According to PET-OMat-S (machine-learned potential), Ni2MoWGe4Si4 (C222) has a volume of 14.4 Å³/atom.
According to MS-PBEl, AlGa2B2N5 (Imm2) (at a pressure of 6 GPa) has a calculated smallest direct gap of 3.254 eV.
At the PET-OMat-S (machine-learned potential) level, Zn2Au8ScHf (P-1) shows an energy of formation of -0.45 eV/atom.
At the PBEsol level, zinc-blende CdS (uniaxial strain ∥ [001]: +1%) shows a calculated smallest direct gap of 0.996 eV. Experiment gives unstrained CdS (sphalerite, F-43m) a band gap of 2.42 eV (298 K).
At the PET-MAD-S 1.6 (machine-learned potential) level, InAl3P3Bi (P3m1) (at a pressure of 1.5 GPa) shows a volume of 23.9 Å³/atom.
At the SevenNet-l3i5 (machine-learned potential) level, TaTi5 (P-1) (remark: without LO-TO splitting) shows a top optical phonon of 138 cm-1.
At the PET-OMat-S (machine-learned potential) level, ZnRh2 (Fd-3m) shows a longitudinal speed of sound in a polycrystal of 4.818 km/s, a transverse speed of sound in a polycrystal of 2.109 km/s and an elastic Debye temperature of 284.2 K.
According to B3LYP, ZnCd3S4 (P-43m) has a calculated smallest direct gap of 2.622 eV.
According to r2SCAN+rVV10, rhombohedral FeLaO3 (R-3c) (uniaxial strain ∥ [0001]: -3%) has a net moment of 0.93 μB/atom. Measurements on unstrained FeLaO3 (orthorhombic perovskite, Pnma) find a saturation moment per atom of 0.0088 μB (single crystal, in a saturating field, weak ferromagnetic moment of canted antiferromagnet).
According to MACE-MPA-0 (machine-learned potential), perovskite ScGdO3 (uniaxial strain ∥ [001]: -1%) (remark: without LO-TO splitting) has a top optical phonon of 632 cm-1. Measurements on unstrained ScGdO3 (Pnma) find a highest zone-centre phonon of 669 cm⁻¹ (single crystal, polarized Raman scattering at room temperature).
According to PBEsol+DMFT, Cu2STe (P-4m2) (+2.4% biaxial strain in the (100) plane) has a calculated band gap of 0.00 eV.
At the PBEsol level, ZnCdMg2O4 (I-42m) shows a lattice constant a of 4.718 Å, a lattice constant c of 9.192 Å, a density of 4.713 g/cm³ and a mean distance to the nearest neighbour of 2.002 Å.
At the B1WC level, Mn3Mg3Se4Te2 (P3m1) (remark: not the ground state) shows a calculated band gap of 1.37 eV.
According to PBEsol, Ag2SbS3 (Imm2) has a density of states within about 0.2 eV of the Fermi level of 0.296 states/eV per atom, a shear modulus (Hill average) of 11.25 GPa, a Young's modulus (Hill average) of 30.85 GPa, a Poisson's ratio (Hill average) of 0.371, a longitudinal speed of sound in a polycrystal of 3.231 km/s and a transverse speed of sound in a polycrystal of 1.465 km/s.
According to MS-PBEl, TlSr2IO6 (R3) has an energy of formation of -1.52 eV/atom.
At the M06-2X level, K2LiAlH6 (Fm-3m) (at 1.5 GPa) shows a calculated band gap of 6.04 eV.
According to MS2, PdCaAs (P-6m2) has a density of states within about 0.2 eV of the Fermi level of 0.441 states/eV per atom and a mean Fermi velocity of 6.424 10⁵ m/s.
At the LDA level, MoWV2 (Fm-3m) (at a pressure of 1.5 GPa) (remark: without LO-TO splitting) shows a top optical phonon of 302 cm-1.
At the PBE0 level, tetragonal perovskite PbBaO3 (-2% biaxial strain parallel to (100)) shows a calculated smallest direct gap of 1.113 eV, an energy relative to the unstrained cell of 9.421 meV/atom and a mean in-plane stress, positive in tension of -5.063 GPa.
According to SCAN, YLa2Mg (P4mm) (-0.8% biaxial strain parallel to (001)) has a density of states within about 0.2 eV of the Fermi level of 1.235 states/eV per atom, a mean Fermi velocity of 2.957 10⁵ m/s, an energy relative to the unstrained cell of 0.471 meV/atom and a mean in-plane stress, positive in tension of -0.224 GPa.
According to PBEsol, GaLi2BS4 (I-4) has a volume of 17.1 Å³/atom.
According to r²SCAN, L21 AlFeCo2 (uniaxial strain ∥ [001]: -2.4%) has a net moment of 1.25 μB/atom. Experimentally, unstrained AlFeCo2 (Heusler, Fm-3m) has a saturation moment per atom of 1.3 μB (polycrystal, 4.2 K, SQUID magnetometry).
At the r²SCAN level, PtNb5 (Cmmm) shows a density of states within about 0.2 eV of the Fermi level of 0.755 states/eV per atom, a shear modulus (Hill average) of 68.95 GPa, a Young's modulus (Hill average) of 185.4 GPa, a Poisson's ratio (Hill average) of 0.345, a longitudinal speed of sound in a polycrystal of 5.268 km/s and a transverse speed of sound in a polycrystal of 2.564 km/s.
At the PBEsol level, Zn2Sn2S3Se (Cm) shows a mean electron mass of 0.63 m_e.